| Compound | Symmetry | System | Method | Remark | Volume [Å³/atom] | experiment |
|---|---|---|---|---|---|---|
| rhombohedral Al2Pt3Cu2 | R3m, No. 160 | - | PET-OMat-S (machine-learned potential) | - | 14.4 | - |
| hexagonal MgPbZnSe3 | P63mc, No. 186 | pressure: 6 GPa | PET-OMat-S+D3(BJ) (machine-learned potential) | - | 25.2 | - |
| trigonal CuZnO2 | P3m1, No. 156 | - | DFT (LDA) | - | 11.0 | - |
| tetragonal ordered Cd0.2Hg0.8Se | I-4, No. 82 | - | PET-OMAD-S (machine-learned potential) | - | 28.7 | - |
| SeS | P1 | at 3 GPa | HSE06+D3 | - | 23.1 | - |
| monoclinic Ti3Te4 | C2/m, No. 12 | pressure: 1.5 GPa | DFT-r2SCAN | - | 23.8 | - |
| tetragonal RbCuSi2 | P42/mmc, No. 131 | - | DFT-PBEsol | doubtful: two programs disagree under PBEsol | 38.2 | - |
| triclinic C6H14Fe2N4O4S2 | P-1, No. 2 | - | rVV10 | - | 10.7 | volume 11.21 Å³/atom (273 K, diffraction) |
| cubic Mn2FeAs | F-43m, No. 216 | - | PET-OMat-S (machine-learned potential) | - | 11.7 | - |
| Mg2Ni2Si3 | C2/m | at 8 GPa | DFT-r2SCAN | - | 13.1 | - |
| cubic AuSbAs | P213, No. 198 | pressure: 4 GPa | N12 | - | 21.3 | - |
| hexagonal W2Ir3Co3 | P-6m2, No. 187 | - | DFT-PBEsol | - | 13.0 | - |
| orthorhombic Ru3CoAgAl4 | Fmm2, No. 42 | - | SevenNet-l3i5 (machine-learned potential) | - | 14.2 | - |
| In5AlP6 | Pm | +2.25% biaxial strain in the (010) plane | DFT-HSE06 | - | 25.5 | - |
| orthorhombic YSc3InN5 | Imm2, No. 44 | - | DFT-r2SCAN | - | 12.4 | - |
| orthorhombic Sr12Ag2TlIn | Cmmm, No. 65 | - | MACE-MPA-0 (machine-learned potential) | - | 43.6 | - |